Computed values

We ran PW91 on rhombohedral NaNCO (space group R3m, no. 160) (at 7.5 GPa) and found that its effective mass of electrons is 0.62 mₑ.

When rhombohedral HfSiC2 (space group R3m, no. 160) is calculated with optB88-vdW, the calculated min. direct gap is 1.319 eV.

When tetragonal titanium orthosilicate (space group I-4m2, no. 119) (-1.2% uniaxial strain along [110]) is calculated with DFT (PBEsol) (remark: without LO-TO splitting), the highest phonon wavenumber at q = 0 (without LO–TO splitting) is 811 cm⁻¹.

We ran DFT (PBE) on hexagonal tantalum diboride and found that its cell volume per atom is 9.2 Å^3/atom. In the lab, TaB2 (P6/mmm) shows a volume of 8.90 Å³/atom (diffraction).